Computed values

r2SCAN predicts that Hf₂ZrWC₄ (hafnium zirconium tungsten carbide) (C2/m, #12) ((100) biaxial strain, ε = -1.5%) has a V/N of 11.7 Å³ per atom. EAM (force field) gives fcc Au (under 8 GPa pressure) a V/N of 16.2 Å³ per atom. In experiments on Au (Fm-3m) at ambient pressure, the volume is 16.88 Å³/atom (293 K, diffraction). PBE predicts that intermetallic IrCo₂Ag (P4/mmm, #123) has a V/N of 13.6 Å³ per atom. PET-OMat-S+D3(BJ) (machine-learned potential) gives Ba₂ZrTiO₆ (barium zirconium titanium oxide) (P4/mmm, #123) (under 4 GPa pressure) a V/N of 13.6 Å³ per atom. rev-vdW-DF2 predicts that Sn₃CdO₄ (tin cadmium oxide) (C2/m, #12) ((001) biaxial strain, ε = +1.2%) has a V/N of 16.7 Å³ per atom. PBE predicts that CSi₄ (Cm, #8) has a V/N of 15.7 Å³ per atom. PET-OMat-S (machine-learned potential) predicts that MgRuO₃ (magnesium ruthenium oxide) (R3̄, #148) has a V/N of 10.7 Å³ per atom. PBEsol gives tetragonal LLTO (LiLaTi₂O₆) a V/N of 11.5 Å³ per atom. MACE-MPA-0 (machine-learned potential) predicts that Nb₅SiC₆ (P31m, #157) has a V/N of 12.8 Å³ per atom. PBEsol predicts that Ta4CN (P31m) (-0.5% biaxial strain in the (0001) plane) has a V/N of 13.2 Å³ per atom. PET-OMat-S (machine-learned potential) gives GaAlSe₃ (gallium aluminum selenide) (C2/m, #12) a V/N of 23.1 Å³ per atom. PBEsol gives orthorhombic Ni₂Si a V/N of 10.6 Å³ per atom. In experiments on it, the volume is 10.87 Å³/atom (diffraction). PBEsol gives intermetallic Tl₂InBi₃ (P3̄m1, #164) a V/N of 29.4 Å³ per atom. PBE gives intermetallic W₂CoNi (P4/mmm, #123) (remark: not the ground state) a V/N of 13.5 Å³ per atom. PBEsol gives bcc Nb a V/N of 17.7 Å³ per atom. Experiment gives it a volume of 17.98 Å³/atom (diffraction). PBEsol gives stannite Cu₂CdSnS₄ a V/N of 20.7 Å³ per atom. SevenNet-0 (machine-learned potential) predicts that TaReS₂Te₂ (Imm2, #44) ((010) biaxial strain, ε = +3%) (remark: doubtful: it relaxed to a cell whose proportions differ from the given one's by over 8%) has a V/N of 24.1 Å³ per atom. MACE-MPA-0 (machine-learned potential) gives PbSrSn₂O₆ (lead strontium tin oxide) (P4/mmm, #123) a V/N of 13.9 Å³ per atom. r²SCAN+rVV10 gives TiSnSe₄ (titanium tin selenide) (P3m1, #156) a V/N of 24.6 Å³ per atom. PBEsol gives Sc₄C₃N (Pm3̄m, #221) a V/N of 12.1 Å³ per atom. optB88-vdW predicts that RbLaF₄ (rubidium lanthanum fluoride) (R3̄m, #166) has a V/N of 19.1 Å³ per atom. Experiment gives RbLaF4 (Pnma) a volume of 16.84 Å³/atom (295 K, diffraction). PBE predicts that Sr2HfRuO6 (C2/m) (-2% biaxial strain in the (001) plane) has a V/N of 12.9 Å³ per atom. PBEsol predicts that intermetallic BaNbPt₄ (F4̄3m, #216) has a V/N of 18.5 Å³ per atom. PET-OMat-S (machine-learned potential) gives SiTa (I4̄m2, #119) a V/N of 16.8 Å³ per atom.